DFT results

Crystal & Symmetry & System & Functional & Remark & Result & experiment \\
\hline
HfSnS$_{2}$Se$_{2}$ & P3m1, No. 156 & - & optB88-vdW & - & volume 25 Å³ per atom & - \\
HgIn & R$\bar{3}$m, No. 166 & -2.25% (0001) biaxial strain, out-of-plane dimension fixed & rSCAN & - & density of states within about 0.2 eV of the Fermi level 0.411 states/eV per atom; mean Fermi velocity 12.74 10⁵ m/s & - \\
PtTe & R$\bar{3}$m, No. 166 & under biaxial strain of +2% in the (0001) plane & PBE+D3(BJ) & - & lattice constant a 4.045 Å; lattice constant c 19.19 Å; density 11.83 g/cm³; mean distance to the nearest neighbour 2.623 Å; shortest distance from Te to its first shell of neighbours 2.623 Å; longest distance from Te to its first shell of neighbours 2.623 Å & unstrained PtTe (R-3m): a = 3.953, c = 19.794 Å (single crystal, 200 K, single-crystal X-ray diffraction) \\
CdZnO2 & Pmc21 & - & SevenNet-l3i5 (machine-learned potential) & - & bulk modulus 112 GPa & - \\
ordered CoGe$_{0.5}$Si$_{0.5}$ & P2$_{1}$, No. 4 & under +3% shear between [001] and [010] & MACE-MPA-0 (machine-learned potential) & - & energy relative to the unstrained cell 3.584 meV/atom; shear stress 3.313 GPa & - \\
rock-salt YTe & Fm$\bar{3}$m, No. 225 & - & PET-OMAD-S (machine-learned potential) & without LO-TO splitting & top optical phonon 181 cm⁻¹ & - \\
PtPdSe2S2 & - & sheet, +1% uniaxial strain along a shortest lattice vector & HSE06@PBE & - & calculated band gap 2.1 eV & - \\
Cd2TiSnO6 & R3 & -2% biaxial strain in the (0001) plane & PBEsol & - & lattice constant a 5.273 Å; lattice constant c 15.22 Å; density 6.627 g/cm³; mean distance to the nearest neighbour 2.010 Å; shortest distance from Ti to its first shell of neighbours 1.898 Å; longest distance from Ti to its first shell of neighbours 2.052 Å & - \\
ordered W$_{0.5}$Mo$_{0.5}$Te$_{2}$ & - & 2D form & LAK & - & electron affinity 3.4 eV & - \\
NbVAsP & Imm2, No. 44 & - & vdW-DF-cx & - & density of states within about 0.2 eV of the Fermi level 0.329 states/eV per atom; mean Fermi velocity 2.541 10⁵ m/s & - \\
Al4NPAs2 & P-42m & at 2 GPa & GFN1-xTB (tight binding) & - & volume 18 Å³ per atom & - \\
Ta$_{2}$O$_{5}$ & Cmmm, No. 65 & initially P2/m & PBE & - & calculated band gap 2.2 eV & Ta2O5 (phase not stated): band gap 4.0 eV \\